Computed values

SrEuNb4O12 in Amm2; DFT-r2SCAN; μ_0M_s: 0.32 T; spin polarization at EF: 67 %
V5Si4 in P41212; DFT-r2SCAN; μ_0M_s: 0.19 T; spin polarization at EF: 28 %
MnCoNiGe in F-43m; DFT-r2SCAN; μ_0M_s: 1.44 T; spin polarization at EF: 36 % [measured: MnCoNiGe (alloy, Fm-3m): saturation moment per atom = 1.025 μB (5 K, magnetisation isotherm to 50 kOe)]
Sc2Mn17C3 in P1; DFT-r2SCAN; μ_0M_s: 0.12 T; spin polarization at EF: -6 %
Rb3Sc3USe8 in R-3m; r2SCAN+rVV10; μ_0M_s: 0.053 T
FeRh4ZnIn2 in P4/mmm; DFT-r2SCAN; μ_0M_s: 0.44 T; spin polarization at EF: -16 %
Rb2CoPu3O12 in P-1; r2SCAN+U; μ_0M_s: 0.37 T
Co3SnO8 in P63mc; r2SCAN+U; μ_0M_s: 0.28 T
La2Co3RuSi4 in P-4m2; DFT-r2SCAN; μ_0M_s: 0.085 T; spin polarization at EF: 13 %
Cs5CaNi4F15 in P63/mmc; r2SCAN+U; μ_0M_s: 0.22 T
Mn2CoAl in P4mm; DFT-r2SCAN; μ_0M_s: 0.37 T; spin polarization at EF: 55 % [measured: Mn2CoAl (F-43m): net moment = 0.482 μB/atom (on a polycrystal)]
C20H36Cl2CuN12O8 in P-1; r2SCAN+rVV10; μ_0M_s: 0.017 T
PuZrF7 in P21; r2SCAN+U; μ_0M_s: 0.38 T
Sr3YFe2O8 in Cm; r2SCAN+U; μ_0M_s: 0.57 T
Mn3NiRh12 in P4/mmm; DFT-r2SCAN; μ_0M_s: 0.051 T; spin polarization at EF: 21 %
Li2TlMnCl6 in P-1; r2SCAN+U+rVV10; μ_0M_s: 0.19 T